Calculations on cubic InPSn (F4̄3m) with DFT-HSE06 (remark: doubtful) yield a min. optical phonon freq. at Γ (imag. as negative) of -77.32 cm-1. Calculations on hexagonal NbTi₅ (P6/mmm) with HISS yield a calculated bandgap energy of 0.0 eV. With MS-PBEl, we obtain for rhombohedral ReTa₂V₃ (R3̄m) a volume per atom of 15 A^3/atom. With LDA (VWN), we obtain for rhombohedral Cl₂INa (R3̄m) a calculated bandgap energy of 2.2 eV. With optB88-vdW, we obtain for monoclinic Br₆Ge₂Sn (C2/m) an electron effective mass m* of 0.39 m0. Calculations on orthorhombic FNdTe (Cmme) with DFT-r2SCAN yield a net spin moment of 0.0 μB/atom. With PET-OMat-S (machine-learned potential), we obtain for Ba2NiHg (R3m) a ΔEf of -0.2 eV atom⁻¹. With DFT-PBEsol, we obtain for cubic Ba₃O₅Si (P4̄3m) (remark: doubtful) a harmonic mean of the directional hole effective masses of 0.972 m0. With DFT-HSE06, we obtain for monoclinic AlNO₄ (P2₁) a ΔEf of -1.0 eV atom⁻¹. Calculations on orthorhombic IrO₃Sr₂ (Immm) with SevenNet-0 (machine-learned potential) yield a Voigt–Reuss–Hill shear modulus of 40.50 GPa, a polycrystalline Young's modulus (Hill) of 106.7 GPa, a Poisson's ratio (Voigt–Reuss–Hill average) of 0.318, a speed of sound (longitudinal, polycrystalline) of 4.531 km/s, a polycrystalline transverse sound velocity of 2.342 km/s and a θD from elastic constants of 312.6 K. With DFT-HSE06, we obtain for monoclinic CsInO₄RbTl (P2/m) a calculated lowest direct bandgap of 2.634 eV. Calculations on tetragonal KN3 (I4/mcm) with DFT-r2SCAN (remark: without LO-TO splitting) yield a highest phonon wavenumber at q = 0 (without LO–TO splitting) of 2108 cm-1. Experimentally, it has a highest zone-centre phonon of 2030 cm⁻¹ (powder, IR spectroscopy).